{"compound": "cubic Na6OTe2", "space_group": "#225", "method": "N12", "wavenumber of the lowest-lying optical phonon at the Brillouin zone centre (negative if imaginary) [1/cm]": 22.21}
{"compound": "tetragonal Rb2HfCl4Br2", "space_group": "#87", "method": "hybrid DFT (HSE06)", "wavenumber of the lowest-lying optical phonon at the Brillouin zone centre (negative if imaginary) [1/cm]": 30.27}
{"compound": "cubic ZrAuAl", "space_group": "#216", "method": "DFT (PBEsol)", "wavenumber of the lowest-lying optical phonon at the Brillouin zone centre (negative if imaginary) [1/cm]": 194.1}
{"compound": "Y2SbTe", "space_group": "R3m", "method": "DFT (PBEsol)", "wavenumber of the lowest-lying optical phonon at the Brillouin zone centre (negative if imaginary) [1/cm]": 103.0, "basal-plane resistivity due to electron-phonon scattering at 300 K [μΩ-cm]": 37.89, "e-ph resistivity at 300 K (I ∥ c) [μΩ-cm]": 105.3, "electron-phonon coupling strength λ": 0.327, "electron mean free path at 300 K [nm]": 4.957}
{"compound": "cubic CdF2", "observed": "thermal conductivity 4.4 W/(m K) (300 K, steady-state longitudinal heat flow)", "method": "r2SCAN+D3(BJ)", "wavenumber of the lowest-lying optical phonon at the Brillouin zone centre (negative if imaginary) [1/cm]": 237.3, "orientation-averaged phonon thermal conductivity at 300 K [W m⁻¹ K⁻¹]": 5.516, "isotropic average of the lattice thermal conductivity tensor at 300 K in the absence of isotopic disorder [W m⁻¹ K⁻¹]": 5.538}
{"compound": "tetragonal Sr4SnTe5", "space_group": "#139", "system": "+1.5% uniaxial strain along [001], other dimensions held", "method": "DFT (r2SCAN)", "wavenumber of the lowest-lying optical phonon at the Brillouin zone centre (negative if imaginary) [1/cm]": -76.35}
{"compound": "monoclinic La2Ge2S3OCl2", "space_group": "#6", "method": "MACE-MPA-0 (machine-learned potential)", "wavenumber of the lowest-lying optical phonon at the Brillouin zone centre (negative if imaginary) [1/cm]": 33.66}
{"compound": "layered antiperovskite Li7O2Br3", "space_group": "#139", "method": "DFT (r2SCAN)", "wavenumber of the lowest-lying optical phonon at the Brillouin zone centre (negative if imaginary) [1/cm]": 76.12, "relative permittivity εr (electronic contribution, averaged over directions)": 3.273, "n∞ (orientational average)": 1.809, "Δn (ne − no)": 0.000}
{"compound": "tetragonal InGa4P2Bi3", "space_group": "#119", "method": "MACE-MPA-0 (machine-learned potential)", "wavenumber of the lowest-lying optical phonon at the Brillouin zone centre (negative if imaginary) [1/cm]": 34.44}
{"compound": "tetragonal Cd2SnSiBi4", "space_group": "#82", "method": "DFT (PBEsol)", "wavenumber of the lowest-lying optical phonon at the Brillouin zone centre (negative if imaginary) [1/cm]": 11.26}
{"compound": "Mo2IrSi3", "space_group": "P4/mmm", "method": "DFT (r2SCAN)", "wavenumber of the lowest-lying optical phonon at the Brillouin zone centre (negative if imaginary) [1/cm]": 45.76}
{"compound": "VRh2Ga", "space_group": "P4/mmm", "method": "DFT (PBEsol)", "wavenumber of the lowest-lying optical phonon at the Brillouin zone centre (negative if imaginary) [1/cm]": 116.0}
{"compound": "CaZrTeO6", "space_group": "P312", "method": "DFT (r2SCAN)", "wavenumber of the lowest-lying optical phonon at the Brillouin zone centre (negative if imaginary) [1/cm]": 84.10, "orientation-averaged phonon thermal conductivity at 300 K [W m⁻¹ K⁻¹]": 5.953, "κL perpendicular to c at 300 K [W m⁻¹ K⁻¹]": 7.053, "isotropic average of the lattice thermal conductivity tensor at 300 K in the absence of isotopic disorder [W m⁻¹ K⁻¹]": 6.025}
{"compound": "HfPtCuZn", "space_group": "F-43m", "system": "on the lattice of TaPtCuZn", "method": "PET-OMAD-S (machine-learned potential)", "wavenumber of the lowest-lying optical phonon at the Brillouin zone centre (negative if imaginary) [1/cm]": 113.0}
{"compound": "cubic Cu3AsTe4", "space_group": "#215", "system": "at 0.5 GPa", "method": "hybrid DFT (HSE06)", "wavenumber of the lowest-lying optical phonon at the Brillouin zone centre (negative if imaginary) [1/cm]": 45.98}
{"compound": "rhombohedral Ti2SiN", "space_group": "#166", "method": "DFT-LDA", "wavenumber of the lowest-lying optical phonon at the Brillouin zone centre (negative if imaginary) [1/cm]": 183.0}
{"compound": "BeHgSn2As4", "space_group": "I-42m", "method": "DFT (PBEsol)", "wavenumber of the lowest-lying optical phonon at the Brillouin zone centre (negative if imaginary) [1/cm]": 43.00}
{"compound": "orthorhombic HfGeO4", "space_group": "#65", "system": "+3% biaxial strain in the (001) plane", "method": "DFT (PBEsol)", "wavenumber of the lowest-lying optical phonon at the Brillouin zone centre (negative if imaginary) [1/cm]": 143.1}
{"compound": "rhombohedral Y3InS6", "space_group": "#146", "method": "MACE-MPA-0 (machine-learned potential)", "wavenumber of the lowest-lying optical phonon at the Brillouin zone centre (negative if imaginary) [1/cm]": 72.47}
{"compound": "tetragonal Fr2SbIBr4", "space_group": "#107", "method": "PET-MAD-S 1.6 (machine-learned potential)", "wavenumber of the lowest-lying optical phonon at the Brillouin zone centre (negative if imaginary) [1/cm]": 17.92}
{"compound": "YScCuIn", "space_group": "F-43m", "method": "DFT (PBEsol)", "wavenumber of the lowest-lying optical phonon at the Brillouin zone centre (negative if imaginary) [1/cm]": 50.39}
{"compound": "AgCu5", "space_group": "P4/mmm", "system": "at 10 GPa", "method": "BEEF-vdW", "wavenumber of the lowest-lying optical phonon at the Brillouin zone centre (negative if imaginary) [1/cm]": 87.09}
{"compound": "6H-SiC", "space_group": "P63mc", "system": "-0.5% biaxial strain in the (10-10) plane", "observed": "unstrained SiC (6H, P63mc): electronic permittivity 6.7 (300 K), refractive index 2.72", "method": "DFT (PBEsol)", "wavenumber of the lowest-lying optical phonon at the Brillouin zone centre (negative if imaginary) [1/cm]": 139.1, "relative permittivity εr (electronic contribution, averaged over directions)": 7.162, "n∞ (orientational average)": 2.676}
{"compound": "tetragonal NbTi2InB", "space_group": "#123", "method": "PET-OMat-S (machine-learned potential)", "wavenumber of the lowest-lying optical phonon at the Brillouin zone centre (negative if imaginary) [1/cm]": 116.2}
{"compound": "rhombohedral NiMoO3", "space_group": "#148", "system": "+2% biaxial strain in the (0001) plane, other dimensions held", "method": "DFT (r2SCAN)", "wavenumber of the lowest-lying optical phonon at the Brillouin zone centre (negative if imaginary) [1/cm]": -280.9}
{"compound": "trigonal GaSiO3", "space_group": "#162", "system": "+2.25% shear strain between [0001] and [11-20]", "method": "r2SCAN+D4", "wavenumber of the lowest-lying optical phonon at the Brillouin zone centre (negative if imaginary) [1/cm]": 190.0, "relative permittivity εr (electronic contribution, averaged over directions)": 3.295, "n∞ (orientational average)": 1.815}
{"compound": "cubic CaZn3O4", "space_group": "#215", "method": "rigid-ion Morse (force field)", "wavenumber of the lowest-lying optical phonon at the Brillouin zone centre (negative if imaginary) [1/cm]": 154.2}
{"compound": "trigonal Ta2NbTi3C3", "space_group": "#156", "method": "PET-OMat-S (machine-learned potential)", "wavenumber of the lowest-lying optical phonon at the Brillouin zone centre (negative if imaginary) [1/cm]": 42.54}
{"compound": "tetragonal PtSi", "space_group": "#129", "method": "DFT-LDA", "wavenumber of the lowest-lying optical phonon at the Brillouin zone centre (negative if imaginary) [1/cm]": 100.1}
{"compound": "Mo2Nb3N5", "space_group": "P-6m2", "method": "PET-OMat-S (machine-learned potential)", "wavenumber of the lowest-lying optical phonon at the Brillouin zone centre (negative if imaginary) [1/cm]": 87.94}
{"compound": "Ba2GaO3Cl", "space_group": "P4/nmm", "system": "on the lattice of Ba2ScO3Cl", "method": "DFT (r2SCAN)", "wavenumber of the lowest-lying optical phonon at the Brillouin zone centre (negative if imaginary) [1/cm]": -129.1, "relative permittivity εr (electronic contribution, averaged over directions)": 3.978, "n∞ (orientational average)": 1.995, "Δn (ne − no)": -0.105}
{"compound": "tetragonal CuAgB2S4", "space_group": "#82", "method": "PET-OMat-S+D3(BJ) (machine-learned potential)", "wavenumber of the lowest-lying optical phonon at the Brillouin zone centre (negative if imaginary) [1/cm]": 62.00}